Simulation summary

formula, symmetry, case, functional, volume [Å³/atom], observed
AsCuLiRb, No. 11, (001) plane strained biaxially by +3%, r2SCAN meta-GGA, 26, -
TmZnSn, P63/mmc, -, GGA-PBEsol, 22, -
CoFeNiPt, No. 99, -, r2SCAN meta-GGA, 13, -
MoReSe8TaW, No. 25, -, r2SCAN+D3(BJ), 21, -
Au4Nb3, No. 139, -, r2SCAN meta-GGA, 18, -
BiInNa, No. 1, -, r2SCAN meta-GGA, 32, -
silica, No. 12, -, SOGGA, 8, SiO2 (P3121): volume = 12.58 Å³/atom (diffraction)
Fe3Si2, No. 166, -, PET-OMat-S (machine-learned potential), 13, -
Lu3Pb7, Cmmm, -, GGA-PBEsol, 27, -
GaNiTa, No. 189, (0001) plane strained biaxially by -2%, GGA-PBEsol, 14, -
BaCaO6Ti2, No. 8, -, r2SCAN meta-GGA, 12, -
TaV2Nb2Si10, I4/mmm, at 7.5 GPa, PET-OMat-S (machine-learned potential), 13, -
Ni2Si6Ti, No. 71, -, r2SCAN meta-GGA, 14, -
Cu5Ni2Pt7W2, No. 121, -, PET-OMat-S (machine-learned potential), 14, -
Sr2Fe3O5, Cmmm, spins alternating (100) planes, GGA-PBEsol, 13, -
Al6Cu2MoNb3, No. 156, -, r2SCAN meta-GGA, 15, -
LiPd2Sc, No. 225, -, r2SCAN meta-GGA, 16, -
iron monoboride, No. 141, under 10 GPa pressure, PET-OMat-S (machine-learned potential), 8, "FeB (Pnma) at ambient pressure: volume = 8.23 Å³/atom (300 K, diffraction)"
In2Se5, Cc, -, rev-vdW-DF2, 28, -
C2N4O4Te3, No. 15, -2.4% axial strain in the [010] direction, r2SCAN+D3(BJ), 17, -
Cd4Se3Te, Cm, -1.2% biaxial strain in the (100) plane, Stillinger-Weber (force field), 29, -
Ag2Cl6Te, No. 148, (11-20) plane strained biaxially by +0.5%, rev-vdW-DF2, 25, -
AlCo2Ni, No. 225, -0.8% axial strain in the [111] direction, GGA-PBEsol, 11, -
Zr4PdSi4, C2/m, -, PET-OMat-S (machine-learned potential), 17, -